Computed values

Calculations on Pb2SnZr3O9 (P-3m1) with r²SCAN+rVV10 yield an electron band mass of 0.31 m_e.
Calculations on SnCdO₂ (P4mm) with rVV10 yield an electron band mass of 0.40 m_e.
Calculations on PbZrO₃ (PZO) (Pnma) (+1% uniaxial strain along [010]) with PBEsol yield an electron band mass of 0.41 m_e.
Calculations on alpha-Ga2O3 (R-3c) with GLLB-SC yield an electron band mass of 0.27 m_e. Measurements on Ga2O3 (alpha (corundum, rhombohedral), R-3c) find an electron mass of 0.297 m_e (film, in the basal plane, infrared ellipsometry).